Calculated properties

Al3GaP3Sb (Amm2); BEEF-vdW; electron effective mass: 0.34 m_e
AlZnSc2 (P4/mmm), (110)-plane biaxial strain: +1%; PBEsol; density of states within about 0.2 eV of the Fermi level: 0.640 states/eV per atom; mean Fermi velocity: 3.456 10⁵ m/s; energy relative to the unstrained cell: 2.193 meV/atom; mean in-plane stress, positive in tension: 1.846 GPa
Al4Co (I4/m); HSEsol; computed band gap: 0.00 eV
ReB2-type RuB2, uniaxial strain ∥ [0001]: -1%; r2SCAN; computed band gap: 0.00 eV [lab value: unstrained RuB2 (orthorhombic layered, puckered boron honeycomb, Pmmn): band gap = 0 eV (metallic, no gap)]
TiHfAsP (P6_3mc); PBEsol; formation energy: -1.23 eV/atom
Zn2Pb2Se3Te (Cm); optPBE-vdW (remark: doubtful: it includes the strain energy of another functional's geometry); formation energy: -0.50 eV/atom
SnCSi (Imm2), +2.4% biaxial strain in the (001) plane; PBEsol; density of states within about 0.2 eV of the Fermi level: 0.194 states/eV per atom; energy relative to the unstrained cell: 10.30 meV/atom; mean in-plane stress, positive in tension: 3.968 GPa
Zn3CdMg2Te6 (P3m1), +2.4% biaxial (0001) strain at constant perpendicular cell length; HSE06; computed band gap: 1.91 eV
SrPd4Ag (F-43m); r2SCAN; density of states within about 0.4 eV of the Fermi level: 0.590 states/eV per atom
Au3RbTe2 (P-3m1); HSE06 (remark: without LO-TO splitting); highest zone-center phonon: 202 cm-1
PbSnSSe (Pmm2); r2SCAN; lowest optical phonon at the zone centre (negative if imaginary): -36.68 cm⁻¹
Ga3Al4P3As4 (R3m); PBEsol; hole mass (harmonic mean over directions): 0.225 m_e; shear modulus (Hill average): 44.03 GPa; Young's modulus (Hill average): 111.0 GPa; elastic constant C11: 144.3 GPa; elastic constant C12: 47.98 GPa
Ca6SeS4 (C2/m); r2SCAN (remark: doubtful); hole mass (harmonic mean over directions): 1.857 m_e
C2ClNO (P-1), at 6 GPa; vdW-DF-cx; computed smallest direct gap: 2.243 eV
Cd3ZnAs4O14 (C2); MACE-MPA-0 (machine-learned potential) (remark: doubtful: the cell and its end members may not have kept one structure); energy of mixing from Zn2As2O7 and Cd2As2O7 in the C2/c structure: 3.353 meV/atom
Al3BP3Sb (P3m1); r2SCAN; lowest optical phonon at the zone centre (negative if imaginary): 51.91 cm⁻¹